DFT results

Q: What does DFT-r2SCAN give for monoclinic BaCuP3Si2 in P21/m?
A: The average volume per atom is 21.8 Å³ per atom.

Task: estimate the DFT-r2SCAN result for monoclinic BCdLiS3 in Cc.
Answer: average volume per atom 20.0 Å³ per atom

Task: estimate the DFT-PBEsol result for orthorhombic AlY2 in Pnma.
Answer: average volume per atom 25.7 Å³ per atom

Q: What does r2SCAN+rVV10 give for tetragonal Te3Tl5 in I4/mcm?
A: The average volume per atom is 31.7 Å³ per atom.
As measured, it has a volume of 31.37 Å³/atom (diffraction).

Q: What does r2SCAN+rVV10 give for tetragonal CaLi2O4Si in I-42m?
A: The average volume per atom is 10.1 Å³ per atom.
Experiment gives CaLi2O4Si (I-42m) a volume of 10.33 Å³/atom (diffraction).

Task: estimate the r2SCAN+rVV10 result for tetragonal Pd2S4SnW in I-42m.
Answer: average volume per atom 20.7 Å³ per atom

Task: estimate the DFT-r2SCAN result for monoclinic ClNbO3Sn in Cc.
Answer: average volume per atom 17.4 Å³ per atom

Q: What does r2SCAN+rVV10 give for trigonal AgTe2 in P-3m1?
A: The average volume per atom is 26.2 Å³ per atom.

Task: estimate the DFT-r2SCAN result for orthorhombic FOSc in Imma.
Answer: average volume per atom 14.0 Å³ per atom
Experiment gives FOSc (P21/c) a volume of 11.46 Å³/atom (diffraction).

Task: estimate the optB86b-vdW result for trigonal In2Mg2S4Se in P-3m1.
Answer: average volume per atom 23.1 Å³ per atom

Task: estimate the DFT-HSE06 result for orthorhombic AsBiCaSrZn in Ima2.
Answer: average volume per atom 29.0 Å³ per atom

Q: What does DFT-HSE06 give for cubic K2SbTl in Fm-3m?
A: The average volume per atom is 35.8 Å³ per atom.

Task: estimate the r2SCAN+rVV10 result for orthorhombic F3HOSi in C2221.
Answer: average volume per atom 8.6 Å³ per atom

Q: What does r2SCAN+rVV10 give for HfTiNCl2 in P3m1?
A: The average volume per atom is 16.2 Å³ per atom.

Q: What does r2SCAN+D4 give for chalcostibite CuSbS2 in Pnma?
A: The average volume per atom is 20.6 Å³ per atom.
Experiment gives it a volume of 20.70 Å³/atom (diffraction).

Task: estimate the r2SCAN+rVV10 result for trigonal AsBa2C6 in P-3m1.
Answer: average volume per atom 17.0 Å³ per atom

Task: estimate the DFT-r2SCAN result for half-Heusler HfPdSn.
Answer: average volume per atom 21.1 Å³ per atom
In the lab, it shows a volume of 20.83 Å³/atom (diffraction).

Task: estimate the r2SCAN+rVV10 result for 1T-Se2Ti.
Answer: average volume per atom 22.1 Å³ per atom
Experimentally, it has a volume of 21.80 Å³/atom (diffraction).

Task: estimate the r2SCAN+rVV10 result for orthorhombic CaS3Si in Cmce.
Answer: average volume per atom 23.3 Å³ per atom

Task: estimate the r2SCAN+rVV10 result for Rb2AgRhI6 in C2/m (no spin).
Answer: average volume per atom 37.1 Å³ per atom

Q: What does vdW-DF-cx give for YScSe2I2 in P21/m?
A: The average volume per atom is 32.2 Å³ per atom.

Q: What does r2SCAN+rVV10 give for rhombohedral Br3GeIn in R3c?
A: The average volume per atom is 33.2 Å³ per atom.

Q: What does rev-vdW-DF2 give for Zr5Te2 in I4/mmm?
A: The average volume per atom is 24.3 Å³ per atom.

Q: What does r2SCAN+rVV10 give for orthorhombic Ge2LiN3 in Cmc21?
A: The average volume per atom is 11.0 Å³ per atom.